Simulation summary

Compound  Symmetry  Case  Theory  Result  expt.
SrAl2Te4  P4/nbm  -  r2SCAN meta-GGA  lattice constant a 8.386 Å; lattice constant c 6.736 Å  -
chalcopyrite CdSnAs2  I-42d  -  r2SCAN meta-GGA  lattice constant a 6.155 Å; lattice constant c 12.00 Å  a = 6.089, c = 11.925 Å (chalcopyrite, 298 K)
K5LiSb2  R-3m  Cd substituting for Li, 1 in 4  r2SCAN meta-GGA  lattice constant a 6.020 Å; lattice constant c 29.35 Å; mean distance from the doped site to its 2 nearest neighbours 2.714 Å; change in volume per atom 1.361 %  -
LiLa2NbO6  P21/c  -  HSE06 hybrid DFT  lattice constant a 5.602 Å; lattice constant b 5.797 Å; lattice constant c 9.682 Å; density 6.106 g/cm³; mean distance to the nearest neighbour 2.076 Å; β of the conventional cell 125.0 °  a = 5.616, b = 5.767 Å (293 K, neutron powder diffraction, on the paper's own axes)
InAuZrTe3  Cmcm  -  r2SCAN meta-GGA  lattice constant a 4.125 Å; lattice constant b 15.28 Å; lattice constant c 10.94 Å; density 7.575 g/cm³; mean distance to the nearest neighbour 2.878 Å; shortest distance between two atoms 2.719 Å  -
Hf4Ru7Ge6  Im-3m  Nb substituting for Hf, 1 in 8  r2SCAN meta-GGA  lattice constant a 8.093 Å; mean distance from the doped site to its 12 nearest neighbours 2.858 Å; change in volume per atom -0.439 %  -
Ba2ScSnO6  Fm-3m  Hf_Sn, on 1 of 4 sublattice sites  r2SCAN meta-GGA  lattice constant a 8.329 Å; mean distance from the doped site to its 6 nearest neighbours 2.074 Å; change in volume per atom 0.452 %  -
NiAlGe  F-43m  Pd_Ni, on 1 of 8 sublattice sites  r2SCAN meta-GGA  lattice constant a 5.630 Å; mean distance from the doped site to its 8 nearest neighbours 2.535 Å; change in volume per atom 2.118 %  -